Simulation summary

Q: What does r²SCAN+D3(BJ) give for CdVO$_{3}$ [Pnma, No. 62]?
A: The volume is 13.2 Å³/atom.
In experiments on it, the volume is 13.39 Å³/atom (diffraction).

Q: What does HSE06 give for Rh$_{4}$Co [I4/m, No. 87]?
A: The density of states within about 0.2 eV of the Fermi level is 0.672 states/eV per atom, the spin polarisation near the Fermi level is 13.11 % and the largest spin moment on one atom is 2.521 μB.

Q: What does HSE06 give for Ag$_{6}$Al(101) [I4/mmm, No. 139] (8.7 Å thin film) (remark: doubtful)?
A: The density of states within about 0.2 eV of the Fermi level is 0.266 states/eV per atom.

Q: What does r²SCAN+rVV10 give for a gold-on-nickel substitution ($\mathrm{Au_{Ni}}$) in CoNiCuAl$_{3}$ [P4mm, No. 99] (substituted fraction x = 1/4) (remark: doubtful: it includes the strain energy of another functional's geometry)?
A: The substitution energy is 1.08 eV.

Q: What does r2SCAN give for a copper-on-platinum substitution ($\mathrm{Cu_{Pt}}$) (site 1 of 4) in La$_{3}$YPt$_{8}$ [Cm, No. 8] (substituted fraction x = 1/24)?
A: The density of states within about 0.4 eV of the Fermi level is 0.473 states/eV per atom.

Q: What does r2SCAN give for La$_{8}$SbAs$_{4}$S$_{3}$ [R$\bar{3}$m, No. 166]?
A: The density is 5.842 g/cm³, the mean distance to the nearest neighbour is 3.044 Å, the lattice constant a is 8.686 Å, the lattice constant c is 21.26 Å, the mean distance from As to its 6 nearest neighbours is 3.053 Å and the mean distance from Sb to its 6 nearest neighbours is 3.135 Å.

Q: What does BEEF-vdW give for a rhenium-on-cobalt substitution ($\mathrm{Re_{Co}}$) in PtCoO$_{2}$ delafossite (substituted fraction x = 1/7)?
A: The largest spin moment on one atom is 2.043 μB.

Task: estimate the HSE06 result for PtPd$_{5}$(100) [C2/m, No. 12] (9.0 Å thin film).
Answer: theoretical band gap 0.00 eV